Calculated properties

Within r²SCAN+rVV10, tetragonal CsKSrI4 (cesium potassium strontium iodide) (I4mm) is found to have an average volume per atom of 52.4 Å^3/atom.
monoclinic intermetallic Sr2AuIn (P21/m) was studied in r²SCAN, where its average volume per atom equals 33.0 Å^3/atom.
Within r²SCAN+rVV10, orthorhombic BaMgSe2 (barium magnesium selenide) (Pnma) is found to have an average volume per atom of 28.1 Å^3/atom.
orthorhombic intermetallic PdAu14Ga (Amm2) was studied in r²SCAN, where its average volume per atom equals 17.2 Å^3/atom.
monoclinic ZrTi2Pd4As4 (zirconium titanium palladium arsenide) (Pm) was studied in r²SCAN, where its average volume per atom equals 17.2 Å^3/atom.
tetragonal V2WSi2 (vanadium tungsten silicide) (P4/mbm) was studied in r²SCAN, where its average volume per atom equals 13.4 Å^3/atom.
tetragonal Ag2S (silver sulfide) (P4/nmm) was studied in r²SCAN, where its average volume per atom equals 22.6 Å^3/atom. In the lab, Ag2S (P21/c) shows a volume of 18.93 Å³/atom (diffraction).
Within r²SCAN, CsCl-type AuTm is found to have an average volume per atom of 21.8 Å^3/atom. When AuTm (Pm-3m) is measured, the volume is 21.80 Å³/atom (diffraction).